Computed values

Crystal; Space group; expt.; Functional; Remark; Net magnetic moment [μB/atom]
AgHg2O2F; C2/m, no. 12; -; r2SCAN+rVV10; -; 0.00
RbPbGaO4; I-4, no. 82; -; DFT-HSE06; -; 0.00
Rb2SrP4O12; I-4, no. 82; -; DFT-r2SCAN; -; 0.00
FeAsO4; Cmcm, no. 63; -; r2SCAN+U; -; 0.00
Cs3GeF5; Pm, no. 6; -; DFT-r2SCAN; -; 0.00
CaMn2O8; P-3m1, no. 164; -; r2SCAN+U; -; 0.00
Tl3Be2Br11; P321, no. 150; -; r2SCAN+rVV10; -; 0.00
Au2TcCl6; P-1, no. 2; -; r2SCAN+rVV10; -; 0.00
SiI2Cl; C2/m; -; rev-vdW-DF2; -; 0.00
Ca2LaAg2; P4/mbm, no. 127; -; DFT-r2SCAN; -; 0.00
Rb2Tl4O7; P-31m; -; DFT-r2SCAN; -; 0.00
CsTbS2; R-3m, no. 166; -; DFT-r2SCAN; 4f moments left out; 0.00
Y3BiO4I4; P4mm, no. 99; -; r2SCAN+rVV10; -; 0.00
LaCrN2; P4/nmm, no. 129; -; DFT-r2SCAN; -; 0.00
Na2PO3; P-31m, no. 162; -; r2SCAN+rVV10; -; 0.00
PdAu2Cd2; I4/mmm, no. 139; -; DFT-r2SCAN; -; 0.00
LiCoIn2; Fm-3m, no. 225; -; DFT-r2SCAN; -; 0.00
Cr2Pu2S5; P21/m, no. 11; -; DFT-r2SCAN; -; 2.00
CrSBr; Pmmn, no. 59; saturation moment per atom 0.9167 μB (orthorhombic layered van der Waals, single crystal, in a saturating field, magnetization); DFT-r2SCAN; -; 1.00
Cs2S; P4/nmm, no. 129; -; r2SCAN+rVV10; -; 0.00
Cu2NiSnSe4; C2, no. 5; -; r2SCAN+rVV10; -; 0.00
LiMnTe2; I41/amd, no. 141; -; DFT-r2SCAN; -; 1.00
MgV2F6; P-31m, no. 162; -; r2SCAN+U; -; 0.00
LaOBr; P4/nmm; -; DFT-HSE06; -; 0.00
KBaNbSe4; P21/m; -; DFT-PBE; -; 0.00
Na6ZrO5; I4mm, no. 107; -; DFT-HSE06; -; 0.00
C2N3Br3; P21; -; r2SCAN+D4; -; 0.00
Cs2YSb2; Immm, no. 71; -; DFT-r2SCAN; -; 0.00
CuHgSbSe3; Cmc21; -; r2SCAN+rVV10; -; 0.00
Sc3SiN; Pm-3m, no. 221; -; DFT-r2SCAN; -; 0.00
KU2O6; Fm-3m, no. 225; -; r2SCAN+U; the magnetic order is undecided; 0.11
KGaGeS4; C2, no. 5; -; r2SCAN+rVV10; -; 0.00